Simulation summary

Experiment gives WB2 (P6/mmm) a volume of 8.03 Å³/atom (diffraction). With DFT (r2SCAN), we obtain for AlB2-type tungsten diboride a mean atomic volume of 8.8 Å3/atom.
Calculations on monoclinic Mo₂O₅ (molybdenum(V) oxide) in #15 with r2SCAN+U yield a ρ of 5.55 g/cc.
Calculations on tetragonal SrPdSn₃ in #107 with DFT (r2SCAN) yield a compression modulus of 64 GPa.
With r2SCAN0, we obtain for rhombohedral BaSiF₆ (barium fluorosilicate) in #166 a calculated electronic band gap of 11.67 eV.
Calculations on monoclinic RbBi₂AuO₄ in #5 with hybrid DFT (HSE06) yield a mean atomic volume of 25.3 Å3/atom.
With DFT (r2SCAN), we obtain for trigonal MnNi₃Al₂ in #164 an enthalpy of formation of -0.55 eV atom⁻¹.
With DFT (PBE), we obtain for tetragonal DyBi₂O₄I in #123 an enthalpy of formation of -1.91 eV atom⁻¹.
Calculations on hexagonal MoOs₂B in #187 with DFT (r2SCAN) yield an enthalpy of formation of -0.10 eV atom⁻¹.